First-principles data

MACE-MPA-0 (machine-learned potential) run on ZrSnSe4 (Imma), -1% biaxial strain in the (100) plane finished: V/N = 28 Å³ per atom
PW91 run on wurtzite InN (P63mc), -1.5% biaxial strain in the (11-20) plane finished: V/N = 16 Å³ per atom [experiment: unstrained InN (P63mc): volume = 15.39 Å³/atom (diffraction)]
GGA-PBE run on In4Ga3As7 (R3m, rhombohedral), R3m configuration, 43% heteroatomic pairs finished: V/N = 27 Å³ per atom
MACE-MPA-0 (machine-learned potential) run on Co2RuCu (P-6m2) finished: V/N = 12 Å³ per atom
DFT-LDA run on MgZn5O6 (Cm, monoclinic), -1.6% isotropic strain within the (001) plane finished: V/N = 11 Å³ per atom
PET-OMat-S+D3(BJ) (machine-learned potential) run on Sr2InTaO6 (C2/m, monoclinic) finished: V/N = 14 Å³ per atom [experiment: volume = 13.61 Å³/atom (diffraction)]
DFT-LDA run on ordered HfS0.5Se1.5 (P3m1, trigonal), -1.5% isotropic strain within the (0001) plane finished: V/N = 22 Å³ per atom
PET-OMat-S (machine-learned potential) run on KBiO2 (R-3m, rhombohedral), at a pressure of 5 GPa finished: V/N = 17 Å³ per atom [experiment: KBiO2 (C2/c) at ambient pressure: volume = 18.92 Å³/atom (diffraction)]
GGA-PBEsol run on Re2AuGa (P4/mmm, tetragonal) finished: V/N = 15 Å³ per atom
DFT-LDA run on Pb6C5Ge (P3m1, trigonal) finished: V/N = 19 Å³ per atom
r2SCAN meta-GGA run on IrMoO5 (Amm2, orthorhombic), -2.4% isotropic strain within the (001) plane finished: V/N = 13 Å³ per atom
GGA-PBEsol run on lithium hexafluoroplatinate(IV) (P42/mnm, tetragonal) finished: V/N = 11 Å³ per atom [experiment: volume = 10.93 Å³/atom (150 K, diffraction)]
GGA-PBEsol run on Hf3Co4Ni2Si6 (F222, orthorhombic) finished: V/N = 13 Å³ per atom
GFN1-xTB (tight binding) run on CSi5 (I-4m2, tetragonal) finished: V/N = 18 Å³ per atom
SevenNet-0 (machine-learned potential) run on NbVZn6 (P4/mmm, tetragonal), -1.5% isotropic strain within the (001) plane finished: V/N = 15 Å³ per atom
PET-MAD-S 1.6 (machine-learned potential) run on cubic aluminum arsenide, +1% isotropic strain within the (111) plane finished: V/N = 23 Å³ per atom [experiment: unstrained AlAs (F-43m): volume = 22.67 Å³/atom (diffraction)]